Simulation summary

With DFT-PBEsol, we obtain for TiCr2MoN4 (Pmm2) a magnetic moment per atom of 0.02 μ_B/atom.

Experimentally, unstrained Si3N4 (beta, P63/m) has a highest zone-centre phonon of 1045 cm⁻¹ (ceramic, 300 K, micro-Raman). Calculations on beta-Si3N4 (under uniaxial strain of -2% in the [1-100] direction) with GFN1-xTB (tight binding) (remark: without LO-TO splitting) yield an ω_max(Γ) of 861 cm⁻¹.

As measured, WO2 (monoclinic, P21/c) has a formation enthalpy of -589.5 kJ/mol (298 K). Calculations on rutile WO2 with DFT-r2SCAN (remark: doubtful: it includes the strain energy of another functional's geometry) yield a formation energy per atom of -2.02 eV/atom.

Calculations on MoSi4C5 (P3m1) (+0.8% uniaxial strain along [11-20]) with DFT-PBEsol yield a mean transverse strain ε_trans of -0.174 %.

Calculations on Cd3Te3O10 (P2_1) with HSE06@PBE yield a computed lowest direct bandgap of 3.514 eV.

Calculations on wurtzite GaAs (P63mc) with MACE-MPA-0 (machine-learned potential) yield a lowest zone-center optical phonon frequency (negative if imaginary) of 64.31 cm⁻¹.

With DFT-PBE, we obtain for Ti2TaWCo8 (R3m) (+1% (0001) biaxial strain) a magnetic moment per atom of 0.22 μ_B/atom.

Calculations on NbW2Si6 (Fmmm) (under uniaxial strain of -1% in the [001] direction) with CHGNet 0.3.0 (machine-learned potential) yield an atomic volume of 14.0 Å³/atom.

Calculations on CdHgSe2 (P3m1) (under uniaxial strain of +2.4% in the [1-100] direction) with DFT-PBE (remark: without LO-TO splitting) yield an ω_max(Γ) of 168 cm⁻¹.

With DFT (LDA), we obtain for Hg6S2Se3Te (P3m1) (+2% (0001) biaxial strain) an atomic volume of 28.2 Å³/atom.

With DFT-r2SCAN, we obtain for Co4Al3Si (R3) (+0.8% (0001) biaxial strain) a density of states within about 0.2 eV of the Fermi energy of 0.677 states/eV per atom, a spin polarization P close to the Fermi level of -43.47 % and a largest local spin magnetic moment μ_spin of 0.816 Bohr magnetons.

With DFT-PBE, we obtain for SrAl2TiO6 (P-3m1) (cell parameters taken from SrAl2HfO6) a mean nearest-neighbour distance of 1.944 Å and an average distance from the Ti site to its 8 nearest neighbors of 2.150 Å.

With PET-OMat-S (machine-learned potential), we obtain for Pt2PdIrSi4 (Pm) a lowest zone-center optical phonon frequency (negative if imaginary) of 49.95 cm⁻¹.

Calculations on zinc-blende GeC (biaxially strained by -2.25% in the (110) plane, cell otherwise fixed) with DFT-PBEsol yield a reciprocal of the direction-averaged inverse hole effective mass of 0.362 m_0, a strain-induced change in total energy of 19.43 meV per atom and a direction-averaged in-plane stress σ_ip (positive for tension) of -12.04 GPa.

Calculations on Tm2CoGe2 (C2/m) with DFT-PBE yield an atomic volume of 19.1 Å³/atom.

Calculations on InGa3N4 (P-4m2) (biaxially strained by +2.4% in the (001) plane, cell otherwise fixed) with DFT-PBEsol yield a lowest zone-center optical phonon frequency (negative if imaginary) of 109.5 cm⁻¹.

With DFT-PBE, we obtain for Y10FeIn3 (P6_3/mmc) a unit-cell edge length a of 9.744 Å and a c-axis lattice parameter of 9.690 Å.

With DFT-PBE, we obtain for CuO (P42/mmc) (+2.4% uniaxial strain along [001], other dimensions held) a lowest zone-center optical phonon frequency (negative if imaginary) of 173.0 cm⁻¹.

Calculations on rutile SnO2 (P42/mnm) (+1.5% shear strain between [100] and [001]) with PBE+D3(BJ) yield a strain-induced change in total energy of 0.689 meV per atom and a shear stress of 1.145 GPa.

Calculations on Co2Ni2Cu (R3m) (+1.5% biaxial strain in the (0001) plane, other dimensions held) with DFT (LDA) yield a magnetic moment per atom of 0.87 μ_B/atom.

When MgGeO3 (C2/c) is measured, the volume is 10.88 Å³/atom (293 K, diffraction). Calculations on post-perovskite MgGeO3 with optB88-vdW yield an atomic volume of 9.6 Å³/atom.

With DFT-PBEsol, we obtain for Cs2AgTiF6 (Fm-3m) (at 3 GPa) a computed energy band gap of 0.00 eV.

Calculations on PbCaHfSnO6 (F-43m) with DFT-PBEsol yield a formation energy per atom of -2.37 eV/atom.

With MEAM (force field), we obtain for MnFeNi2 (Pmmm) (+1% (100) biaxial strain) a strain-induced change in total energy of 2.117 meV per atom and a direction-averaged in-plane stress σ_ip (positive for tension) of 2.906 GPa.

Calculations on Ga2PAs (P-4m2) (+0.5% biaxial strain in the (100) plane) with DFT-r2SCAN yield a total (electronic + ionic) dielectric constant of 12.5.

With DFT-PBEsol, we obtain for Y2Ga3Al3N8 (Pm) an atomic volume of 12.0 Å³/atom.

As measured, Ir (Fm-3m) has a C44 of 256 GPa (single crystal, 300 K), a Poisson's ratio of 0.26, a longitudinal speed of sound of 5380 m/s (fcc, 293 K), a transverse speed of sound of 3050 m/s (fcc) and a Debye temperature of 420 K (cubic). Calculations on face-centered cubic Ir with DFT-PBE yield a single-crystal elastic constant C44 of 268.3 GPa, a Poisson's ratio (Voigt–Reuss–Hill average) of 0.234, a v_L (polycrystal) of 5.489 km s⁻¹, an isotropic aggregate V_S of 3.234 km s⁻¹ and an elastic Debye temperature θ_D of 438.6 K.

Calculations on MnMg2S3 (I-4m2) with DFT-PBE (remark: doubtful) yield a reciprocal of the direction-averaged inverse hole effective mass of 2.107 m_0.

With DFT-PBEsol, we obtain for SrSe (Fm-3m) a m_e* of 0.36 m_0.

When Co (P63/mmc) is measured, the ordered moment is 1.71 μB (powder, for Co). Calculations on hcp Co (P6_3/mmc) with DFT-r2SCAN yield a density of states within about 0.2 eV of the Fermi energy of 0.746 states/eV per atom, an average v_F of 4.120 10⁵ m/s, a spin polarization P close to the Fermi level of -68.82 % and a largest local spin magnetic moment μ_spin of 1.911 Bohr magnetons.

With DFT (LDA), we obtain for Ta2O5 (Cm) (remark: doubtful: the differences between the cells may be largely numerical noise or rounding) a reciprocal of the direction-averaged inverse hole effective mass of 2.144 m_0.

With DFT-PBEsol, we obtain for Sc3AlN4 (P4/mmm) (under uniaxial strain of +1.2% in the [110] direction) a unit-cell edge length a of 3.127 Å, a c-axis lattice parameter of 8.694 Å, a theoretical density of 4.258 g/cm^3, a mean nearest-neighbour distance of 2.113 Å, a minimum distance from Sc to its nearest neighbors of 2.102 Å and a d_max from Sc to its first coordination shell of 2.278 Å.